DFT results

TlCdCl3 [Pm-3m] by DFT-r2SCAN -> V/N 28 Å^3/atom; vs experimental value: TlCdCl3 (Pnma): volume 26.44 Å³/atom (diffraction)
BaPt2Ga2 [I4/mmm], no spin by DFT-r2SCAN -> V/N 22 Å^3/atom
LiLuGeO4 [I-4] by DFT-r2SCAN -> V/N 11 Å^3/atom
Ti5Si3 [I4/mcm] by DFT-r2SCAN -> V/N 15 Å^3/atom; vs experimental value: Ti5Si3 (P63/mcm): volume 15.57 Å³/atom (diffraction)
Si2O(BO3)2 [Cm] by DFT-r2SCAN -> V/N 17 Å^3/atom
Ca3Rh8B6 [Fmmm] by DFT-r2SCAN -> V/N 13 Å^3/atom; vs experimental value: volume 13.37 Å³/atom (diffraction)
CsCr3Se3S2 [P21/m] by DFT-PBE -> V/N 22 Å^3/atom
CaSnS2 [P4/nmm] by r2SCAN+rVV10 -> V/N 24 Å^3/atom
Ba2BiTe [C2/m] by r2SCAN+rVV10 -> V/N 42 Å^3/atom
MgCrNb2O6 [R3] by DFT-r2SCAN -> V/N 11 Å^3/atom
MnHfO3 [R3c] by r2SCAN+U -> V/N 12 Å^3/atom
CuAsSe2 [Cm] by r2SCAN+rVV10 -> V/N 22 Å^3/atom
Sr10Cu2S7 [P-3m1], no spin by DFT-r2SCAN -> V/N 30 Å^3/atom
CsLi2F3 [Cmc21] by DFT-r2SCAN -> V/N 14 Å^3/atom
CaIrIn2 [Cmcm] by DFT-r2SCAN -> V/N 22 Å^3/atom
LiThFeH5 [P-4m2] by DFT-r2SCAN -> V/N 10 Å^3/atom
Tl2NiMnO6 [P21/c] by DFT-PBE -> V/N 11 Å^3/atom
AgInTe2 [Pna21] by r2SCAN+rVV10 -> V/N 33 Å^3/atom; vs experimental value: AgInTe2 (I-42d): volume 33.02 Å³/atom (diffraction)
ZrFe2Si2 [I4/mmm], NSP calculation by DFT-r2SCAN -> V/N 14 Å^3/atom
MnNi4H4 [I4/m] by DFT-r2SCAN -> V/N 7 Å^3/atom
Sr2FeSnO6 [P21/c] by r2SCAN+U -> V/N 12 Å^3/atom
Ni3BeB2 [C2/m] by DFT-PBE -> V/N 9 Å^3/atom
Y2Mn3O6 [C2/m] by r2SCAN+U -> V/N 13 Å^3/atom
U5CAs2S2 [C2/m] by DFT-r2SCAN -> V/N 22 Å^3/atom
Ti3Pt4Sb4 [P-43m] by DFT-r2SCAN -> V/N 21 Å^3/atom
Li3(CN2)(N3) [Cmcm] by DFT-r2SCAN -> V/N 11 Å^3/atom
BiCl3 [P21/m] by r2SCAN+D4 -> V/N 30 Å^3/atom; vs experimental value: BiCl3 (Pna21): volume 27.58 Å³/atom (diffraction)
NiMn2F6 [C2/c] by r2SCAN+U -> V/N 12 Å^3/atom
ordered SrHf0.5Zr0.5O3 [Fm-3m] by DFT-HSE06 -> V/N 14 Å^3/atom
LuSCl [Pmmn] by DFT-r2SCAN -> V/N 26 Å^3/atom
CsYCdSe3 [Cmcm] by DFT-r2SCAN -> V/N 32 Å^3/atom; vs experimental value: volume 30.91 Å³/atom (153 K, diffraction)
CuCr2O7 [C2/c] by r2SCAN+U -> V/N 15 Å^3/atom